Crystal; Space group; Case; lab value; Theory; Remark; Result
CuAu-ordered CuInSe2; -; -; CuInSe2 (I-42d): highest zone-centre phonon 212 cm⁻¹ (unpolarised far-infrared reflectivity); DFT (PBE); without LO-TO splitting; highest zone-center phonon frequency 196 cm⁻¹
C2La3Ni13; P6/mmm; -; -; DFT (PBE); -; formation energy -0.23 eV per atom
zinc blende Si0.5Ge0.5; F-43m; -; -; GFN1-xTB (tight binding); -; energy relative to the I-4m2 structure -422.3 meV/atom
S2V; -; sheet, +1.5% uniaxial strain in its plane, at right angles to a shortest lattice vector; -; r2SCAN meta-GGA; -; lowest optical phonon at the zone centre (negative if imaginary) 196.8 cm⁻¹
Ga2Al4NAs5; P3m1; -; -; PET-OMAD-S (machine-learned potential); -; elastic constant C44 31.60 GPa
Li7Pb2; Cmmm; +1.5% uniaxial strain along [100], other dimensions held; -; r2SCAN meta-GGA; -; "mean distance to the nearest neighbour 2.792 Å; shortest distance from Li to its first shell of neighbours 2.736 Å; longest distance from Li to its first shell of neighbours 3.539 Å"
VMoSiN; R3m; at 1.5 GPa; -; PET-MAD-S 1.6 (machine-learned potential); -; volume 11.4 Å³ per atom
BiTeTh; P4/nmm; -; -; AM05; -; volume 30.2 Å³ per atom
Se4TaW; -; sheet; -; r2SCAN meta-GGA; -; work function 5.43 eV
AgGaTe2; I-42d; -; -; r2SCAN meta-GGA; -; hole mass (harmonic mean over directions) 0.160 m_e
HfSeTe; -; sheet; -; HSEsol; -; electron affinity 4.71 eV
SrTiSi2; Pmc21; -; -; DFT (PBE); without LO-TO splitting; highest zone-center phonon frequency 394 cm⁻¹
SnSi4; R3m; -; -; r2SCAN meta-GGA; -; volume 22.9 Å³ per atom
Ga2AlN3; P3m1; +2.25% shear strain between [1-100] and [0001]; Ga2AlN3 (alloy, P63mc): band gap 4.09 eV (film, photoluminescence peak); PBE0@PBE; -; theoretical smallest direct gap 4.042 eV
ThZn2; P6/mmm; -; -; WC; doubtful; mean Fermi velocity 3.296 10⁵ m/s
MgO; -; sheet; -; rVV10; -; electron affinity 1.97 eV